Computed values

crystal; symmetry; case; observed; method; remark; result
TaAgCo2; #123; using the TaAgAl2 cell parameters; -; rSCAN; -; calculated band gap 0.00 eV
Ca6SnO8; Fm-3m; -; -; LC-ωPBE; -; calculated smallest direct gap 10.28 eV
Hf4PtZn; #65; -; -; TM; doubtful: it includes the strain energy of another functional's geometry; formation energy -0.45 eV/atom
ZnCd4S2Se3; #160; -2% equibiaxial strain in (0001); -; PET-OMAD-S (machine-learned potential); -; "energy relative to the unstrained cell 5.894 meV/atom; mean in-plane stress, positive in tension -1.873 GPa"
ZrScRh10; #12; -; -; hybrid DFT (HSE06); -; formation energy -0.51 eV/atom
Co2RuAl3; #123; -; -; DFT (r2SCAN); -; density of states within about 0.2 eV of the Fermi level 0.348 states/eV per atom
Pb3HgSn2Te6; #38; -; -; MS-PBEl; -; formation energy -0.26 eV/atom
Hf3Zr; P-6m2; -; -; DFT (PBEsol); -; formation energy 0.00 eV/atom
Li3AgSi2O6; P21; -; -; DFT (PBEsol); -; electron effective mass 0.56 m_e
wurtzite ZnTe; #186; -1.2% equibiaxial strain in (0001); ZnTe (P63mc): band gap = 2.3 eV (nanostructure, micro-photoluminescence of single nanowires at room temperature); hybrid DFT (HSE06); -; calculated smallest direct gap 2.284 eV
MnFe2Ge3; #65; -; -; PBEsol+DMFT; -; calculated band gap 0.00 eV
Cs2Li3I5; #12; at 2 gigapascals; -; optB88-vdW; -; calculated band gap 3.99 eV